Computed values

HfMn₂O₃ (space group P-62c, #190) | SOGGA11 | energy of formation: -1.58 eV per atom
TaPd₃ (space group P6₃/mmc, #194) | GAM (remark: doubtful: it includes the strain energy of another functional's geometry) | energy of formation: -0.26 eV per atom [measured: TaPd3 (I4/mmm): formation enthalpy = -144.4 kJ/mol (direct synthesis calorimetry at 1473 K)]
Ag₃Zn₂F₈ (space group C2/m, #12) | BEEF-vdW (remark: doubtful: it includes the strain energy of another functional's geometry) | energy of formation: -1.65 eV per atom
ordered ZrTe₀.₅Se₀.₅ (space group Pmc2₁, #26) | SevenNet-0 (machine-learned potential) | energy of formation: -0.98 eV per atom
ordered In₀.₈₇₅Ga₀.₁₂₅Se (space group Cm, #8), 2D slab, thickness 1 layer | MACE-MPA-0+D3(BJ) (machine-learned potential) | energy of formation: -0.45 eV per atom
LaPtSbO₆ (space group P312, #149) | r2SCAN+rVV10 (remark: doubtful: it includes the strain energy of another functional's geometry) | energy of formation: -2.00 eV per atom
Hf₃TaNb₂C₆ (space group C2/m, #12) | PET-MAD-S 1.6 (machine-learned potential) | energy of formation: -0.94 eV per atom
LiCu₂AgZrSe₄ (space group P-42m, #111) | LDA (remark: doubtful: it includes the strain energy of another functional's geometry) | energy of formation: -0.68 eV per atom
BaTeS₃ (space group Pnma, #62) | SG4 (remark: doubtful: it includes the strain energy of another functional's geometry) | energy of formation: -0.87 eV per atom
ZrPt₂Se₅Te (space group Cm, #8), 2D slab, thickness 1 layer | r2SCAN+D3(BJ) | energy of formation: -0.61 eV per atom
LaY₃Si₄ (space group Cm, #8) | HSE06 | energy of formation: -0.87 eV per atom
Ta4Mo2Zn3Ga (space group Amm2) | r2SCAN | energy of formation: -0.04 eV per atom
La₂YLuO₄Te₂ (space group Amm2, #38) | LDA | energy of formation: -3.22 eV per atom
VFe₂C (space group Pna2₁, #33) | PBEsol | energy of formation: -0.25 eV per atom
Ba₂AuCu (space group R3m, #160) | mBEEF (remark: doubtful: it includes the strain energy of another functional's geometry) | energy of formation: -0.48 eV per atom
α-cristobalite GeO2 (space group P41212) | LAK (remark: doubtful: it includes the strain energy of another functional's geometry) | energy of formation: -1.76 eV per atom [measured: GeO2 (phase not stated): formation enthalpy = -128.6 kcal/mol, or -1.859 eV/atom (298 K)]